DFT results

YNbAsO [P4/nmm], (100) surface, t_film = 3.9 Å by TM → electronic DOS in a window of about ±0.2 eV centered on the Fermi energy 0.559 states/eV per atom
TaNi4Ga [C2/m], (100) surface, 8.5 Å film by r2SCAN → workfunction 4.75 eV
MgHgS2 [Pmc2_1], (010) surface, t_film = 7.0 Å by HSEsol → theoretical direct band gap 2.622 eV
Cd5S2Se2Te [Cm], I dopant on a Te site, 1 out of 4 by PET-OMat-S (machine-learned potential) → substitution energy E_sub -0.07 eV
tetradymite-type Sb2SeTe2, In dopant on a Sb site, 1 out of 14 by HSE06+D3(BJ) → theoretical largest spacing between adjacent energy levels near the Fermi level 0.722 eV, theoretical HOMO-LUMO gap 0.722 eV; vs lab value: undoped Sb2SeTe2 (R-3m): band gap = 0.34 eV (296 K, optical transmission)
Nb2Ni [I4/mcm], (100) surface, t_film = 9.2 Å by HSE06 → electronic DOS in a window of about ±0.2 eV centered on the Fermi energy 0.829 states/eV per atom
LiAlSi2O6 [C2/c], (001) surface, 4.9 Å film by HSE06 → theoretical direct band gap 4.508 eV
Ag8P [I4/mmm] by HSE06 → electronic DOS in a window of about ±0.4 eV centered on the Fermi energy 0.242 states/eV per atom